crystal & symmetry & case & functional & remark & result & experimental value \\
\hline
IrCd₂Sn₂ & P4/nbm, No. 125 & superlattice period 2 + 2 & PET-OMat-S (machine-learned potential) & - & volume 24.5 Å³/atom & - \\
MoTe₂F & R3̄m, No. 166 & - & PBEsol & doubtful: the cell's symmetry or starting geometry may have kept it from a lower structure & energy of formation -0.44 eV/atom & - \\
SnGeTe₂ & - & ultrathin sheet, double layer, 180° relative rotation, Sn over a deeper Te site & PBEsol & - & theoretical band gap 0.00 eV & - \\
CuCd₅ & P4/mmm, No. 123 & - & r2SCAN & - & volume 19.8 Å³/atom & - \\
SiSe₂ & I4̄2d, No. 122 & - & HSE06 & - & energy of formation -0.50 eV/atom & SiSe2 (Ibam): formation enthalpy = -180 kJ/mol (298 K, thermochemical tables) \\
ScInN₂ & P4̄m2, No. 115 & superlattice period 1 + 1 & B1WC & - & volume 14.7 Å³/atom & - \\
AgScS₂ & I4̄2d, No. 122 & - & HSE06 & - & density 3.680 g/cm³; mean distance to the nearest neighbour 2.482 Å; lattice constant a 5.801 Å; lattice constant c 11.63 Å; mean distance from Sc to its 4 nearest neighbours 2.448 Å & - \\
Rh₂AlGa & Fm3̄m, No. 225 & superlattice period 1 + 1 & r2SCAN & - & density of states within about 0.4 eV of the Fermi level 0.369 states/eV per atom & - \\
tetragonal PbTiO3 & P4mm & - & DD-PBE0 & - & theoretical band gap 3.11 eV & - \\
Pd₂AgGa & P4/mmm, No. 123 & - & HSE06 & - & volume 15.3 Å³/atom & - \\
Ga₂BiSb & P4̄m2, No. 115 & superlattice period 2 + 2 & LDA & - & theoretical band gap 0.00 eV & - \\
CdSbP & R3m, No. 160 & - & LDA & - & volume 22.4 Å³/atom & - \\
Pt₂AuZn & P4/mmm, No. 123 & - & HSE06 & - & bulk modulus 193 GPa & - \\
CoNiIr₄Si₄ & P3̄m1, No. 164 & superlattice period 2 + 2 & HSE06 & - & energy of formation -0.66 eV/atom & - \\
Fe₂RuRhPt₂ & P4mm, No. 99 & superlattice period 1 + 1 & PET-OMat-S (machine-learned potential) & not the ground state & bulk modulus 198 GPa & - \\
SrCaIr2O6 & Amm2 & 1 + 1 superlattice & HSEsol & - & theoretical band gap 0.00 eV & - \\
SnGeS₄ & I4̄, No. 82 & superlattice period 1 + 1 & PBEsol & - & mean electronic relative permittivity 6.015; long-wavelength refractive index (mean over directions) 2.453 & - \\
Cs₂TeSeS₄ & P1, No. 1 & - & r2SCAN & - & volume 34.8 Å³/atom & - \\
CoNiGa₂ & P4/mmm, No. 123 & superlattice period 2 + 2 & WC & - & density of states within about 0.4 eV of the Fermi level 0.538 states/eV per atom & - \\
PbSnTeSe & Pm, No. 6 & superlattice period 1 + 1 & PBEsol & - & theoretical band gap 0.00 eV & - \\
V6GaNi & Pm-3 & 1 + 1 superlattice & PET-OMat-S (machine-learned potential) & - & bulk modulus 172 GPa & - \\
BaCrNiAs₂ & I4̄m2, No. 119 & - & TM & - & net moment 0.40 μB/atom & - \\
TaW2 & Fd-3m & - & LDA & - & theoretical band gap 0.00 eV & - \\
ZrNb₂Cd & P4₂/mmc, No. 131 & - & SevenNet-l3i5 (machine-learned potential) & - & elastic constant C44 25.56 GPa; highest zone-centre vibration of the computed cell 230.7 cm⁻¹; Poisson's ratio (Hill average) 0.391 & - \\
Sr₂Ag₂Pd₂ZnGe₃ & P2, No. 3 & superlattice period 2 + 2 & r2SCAN & - & mean distance from Pd to its 4 nearest neighbours 2.522 Å; mean distance from Ag to its 4 nearest neighbours 2.662 Å & - \\
ZrMnCoPb & F4̄3m, No. 216 & - & r2SCAN & not the ground state; doubtful: the cells may be in different spin or electronic states, so their differences needn't come from the stated change & energy of formation 0.04 eV/atom & - \\
Ba₂H₂O₂BrCl & P3m1, No. 156 & superlattice period 1 + 1 & r2SCAN & doubtful & hole mass (harmonic mean over directions) 4.189 m_e & - \\
Y₃Sc₃Zn₂N₂ & R3̄m, No. 166 & superlattice period 2 + 2 & HSE06 & - & theoretical band gap 0.00 eV & - \\
Ca₂La₂Zn₂Al & R3̄m, No. 166 & superlattice period 2 + 2 & LDA & - & density of states within about 0.4 eV of the Fermi level 1.074 states/eV per atom & - \\
Mn₂N & Pnnm, No. 58 & - & PBEsol & - & volume 9.3 Å³/atom & - \\
Ti2PdIrSiGe & Pm & 1 + 1 superlattice & r²SCAN+rVV10 & - & volume 14.8 Å³/atom & - \\
ZrS₂ & R3̄m, No. 166 & - & r²SCAN+rVV10 & - & theoretical band gap 1.12 eV & ZrS2 (P-3m1): band gap = 1.82 eV \\